First-principles data

| formula | space group | case | method | remark | result | experiment |
|---|---|---|---|---|---|---|
| orthorhombic Ag5Pd | Cmmm | - | DFT (r2SCAN) | - | lattice constant a 4.104 Å; lattice constant b 12.13 Å; lattice constant c 4.064 Å; density 10.60 g/cm³; mean distance to the nearest neighbour 2.852 Å | - |
| monoclinic HgCu2GeSeTe3 | Cm | - | DFT (r2SCAN) | - | lattice constant a 8.609 Å; lattice constant b 8.628 Å; lattice constant c 7.249 Å; density 6.562 g/cm³; mean distance to the nearest neighbour 2.520 Å; β of the conventional cell 125.9 ° | - |
| orthorhombic RuCo3Eu2Si4 | C222 | - | DFT (PBEsol) | - | lattice constant a 5.572 Å; lattice constant b 9.870 Å; lattice constant c 5.574 Å; density 7.520 g/cm³; mean distance to the nearest neighbour 2.421 Å; shortest distance from Ru to its first shell of neighbours 2.325 Å | - |
| TiP-type HfAs | - | (0001) in-plane biaxial strain of +2% | DFT (r2SCAN) | - | lattice constant a 3.863 Å; lattice constant c 12.44 Å; density 10.47 g/cm³; mean distance to the nearest neighbour 2.690 Å; shortest distance from As to its first shell of neighbours 2.661 Å; longest distance from As to its first shell of neighbours 2.780 Å | unstrained HfAs (P63/mmc): a = 3.765, c = 12.672 Å (powder X-ray diffraction) |
| orthorhombic La2BaO4 | Cmcm | under uniaxial strain of +0.75% in the [100] direction | DFT (r2SCAN) | - | lattice constant a 3.656 Å; lattice constant b 12.00 Å; lattice constant c 11.76 Å; density 6.171 g/cm³; mean distance to the nearest neighbour 2.443 Å; shortest distance from La to its first shell of neighbours 2.357 Å | - |
| orthorhombic AuPtCa2 | Amm2 | under uniaxial strain of +2.4% in the [100] direction | DFT (r2SCAN) | - | lattice constant a 4.584 Å; lattice constant b 3.917 Å; lattice constant c 10.69 Å; density 8.166 g/cm³; mean distance to the nearest neighbour 2.926 Å; shortest distance from Ca to its first shell of neighbours 3.012 Å | - |
| monoclinic Ga7P2As3Sb2 | Cm | - | DFT (r2SCAN) | - | lattice constant a 29.00 Å; lattice constant b 4.059 Å; lattice constant c 5.726 Å; density 5.119 g/cm³; mean distance to the nearest neighbour 2.442 Å; β of the conventional cell 101.4 ° | - |
| InGa5P2Sb4 | P3m1 | -1.5% biaxial strain in the (0001) plane | DFT (r2SCAN) | - | lattice constant a 4.149 Å; lattice constant c 21.11 Å; density 5.341 g/cm³; mean distance to the nearest neighbour 2.525 Å; shortest distance from P to its first shell of neighbours 2.366 Å; longest distance from P to its first shell of neighbours 2.495 Å | - |
| monoclinic SnBa2Te3 | C2/c | P = 1.5 GPa | hybrid DFT (HSE06) | - | lattice constant a 15.11 Å; lattice constant b 6.830 Å; lattice constant c 9.517 Å; density 5.531 g/cm³; mean distance to the nearest neighbour 3.212 Å; shortest distance from Sn to its first shell of neighbours 2.969 Å | - |
| SnIn2GeP4 | Fmm2 | +3% biaxial strain in the (001) plane | DFT (r2SCAN) | - | lattice constant a 8.200 Å; lattice constant b 9.675 Å; lattice constant c 9.821 Å; density 4.645 g/cm³; mean distance to the nearest neighbour 2.460 Å; shortest distance from Ge to its first shell of neighbours 2.367 Å | - |
| rhombohedral CB4Cl6O | R3m | - | HSE06+D3 | - | lattice constant a 11.22 Å; lattice constant c 7.609 Å; density 1.705 g/cm³; mean distance to the nearest neighbour 1.613 Å; shortest distance from O to its first shell of neighbours 1.132 Å; longest distance from O to its first shell of neighbours 1.132 Å | a = 11.15, c = 7.586 Å (292 K, diffraction) |
| rhombohedral B5PAs3Sb | R3m | (10-10) in-plane biaxial strain of +3% | hybrid DFT (HSE06) | - | lattice constant a 3.412 Å; lattice constant c 43.05 Å; density 4.862 g/cm³; mean distance to the nearest neighbour 2.074 Å; shortest distance from As to its first shell of neighbours 2.087 Å; longest distance from As to its first shell of neighbours 2.133 Å | - |
| monoclinic C28H22O2S4 | P2_1/c | P = 1.5 GPa | r²SCAN+D3(BJ) | - | lattice constant a 10.35 Å; lattice constant b 5.236 Å; lattice constant c 20.19 Å; density 1.599 g/cm³; mean distance to the nearest neighbour 1.190 Å; shortest distance from H to its first shell of neighbours 1.077 Å | C28H22O2S4 (P21/c): a = 10.771, b = 5.514, c = 20.877 Å (single crystal, 293 K, single-crystal X-ray diffraction, on the paper's own axes) |
| tetragonal PdMoTiHf | P4mm | (001) in-plane biaxial strain of +3.6% | DFT (r2SCAN) | - | lattice constant a 3.366 Å; lattice constant c 6.221 Å; density 10.10 g/cm³; mean distance to the nearest neighbour 2.807 Å; shortest distance from Hf to its first shell of neighbours 2.864 Å; longest distance from Hf to its first shell of neighbours 3.366 Å | - |
| tetragonal ZnBa3P2O | P4/mmm | P = 3 GPa | hybrid DFT (HSE06) | - | lattice constant a 4.445 Å; lattice constant c 10.34 Å; density 4.513 g/cm³; mean distance to the nearest neighbour 2.471 Å; shortest distance from P to its first shell of neighbours 2.177 Å; longest distance from P to its first shell of neighbours 2.177 Å | - |
| In2Br3I3 | P-6 | at 3 GPa | r²SCAN+D3(BJ) | - | lattice constant a 6.988 Å; lattice constant c 6.010 Å; density 5.553 g/cm³; mean distance to the nearest neighbour 2.575 Å; mean distance from the In site to its 3 nearest neighbours 2.575 Å | - |
| monoclinic NiIr4 | C2/m | P = 8 GPa | DFT (PBEsol) | - | lattice constant a 4.626 Å; lattice constant b 2.672 Å; lattice constant c 10.77 Å; density 20.86 g/cm³; mean distance to the nearest neighbour 2.593 Å; mean distance from the Ni site to its 12 nearest neighbours 2.606 Å | - |
| rhombohedral BiSnCu | R-3m | P = 1.5 GPa | DFT (r2SCAN) | - | lattice constant a 4.418 Å; lattice constant c 25.43 Å; density 9.066 g/cm³; mean distance to the nearest neighbour 2.733 Å; shortest distance from Sn to its first shell of neighbours 2.680 Å; longest distance from Sn to its first shell of neighbours 2.800 Å | - |
| H2MnO2 | C2/m | -1% biaxial strain in the (001) plane | rev-vdW-DF2 | - | lattice constant a 5.664 Å; lattice constant b 3.284 Å; lattice constant c 4.661 Å; density 3.407 g/cm³; mean distance to the nearest neighbour 1.220 Å; shortest distance from H to its first shell of neighbours 0.980 Å | unstrained H2MnO2 (pyrochroite, P-3m1): density 3.258 g/cm³ (291 K, specific gravity) |
| monoclinic Sn4Cu3Au | C2/m | (100) in-plane biaxial strain of -1.6% | DFT (r2SCAN) | - | lattice constant a 12.61 Å; lattice constant b 4.153 Å; lattice constant c 7.139 Å; density 9.269 g/cm³; mean distance to the nearest neighbour 2.609 Å; shortest distance from Sn to its first shell of neighbours 2.640 Å | - |
| tetragonal AlGa6La | P4/mmm | - | DFT (r2SCAN) | - | lattice constant a 4.668 Å; lattice constant c 7.321 Å; density 6.082 g/cm³; mean distance to the nearest neighbour 2.652 Å; shortest distance from Al to its first shell of neighbours 2.669 Å; longest distance from Al to its first shell of neighbours 2.669 Å | - |
| tetragonal Fe2CrCSn | P4/mmm | (001) in-plane biaxial strain of -2% | DFT (PBEsol) | - | lattice constant a 3.758 Å; lattice constant c 3.910 Å; density 8.852 g/cm³; mean distance to the nearest neighbour 2.050 Å; shortest distance from Cr to its first shell of neighbours 1.955 Å; longest distance from Cr to its first shell of neighbours 1.955 Å | - |
| Fe2SiGe | P21 | - | DFT (PBEsol) | - | lattice constant a 4.506 Å; lattice constant b 4.505 Å; lattice constant c 4.512 Å; density 7.702 g/cm³; mean distance to the nearest neighbour 2.302 Å; β of the conventional cell 90.64 ° | - |
| orthorhombic NiPtFe3V | Pmm2 | P = 2.5 GPa | DFT (PBEsol) | doubtful | lattice constant a 2.597 Å; lattice constant b 3.514 Å; lattice constant c 7.746 Å; density 11.09 g/cm³; mean distance to the nearest neighbour 2.482 Å; mean distance from the V site to its 12 nearest neighbours 2.535 Å | - |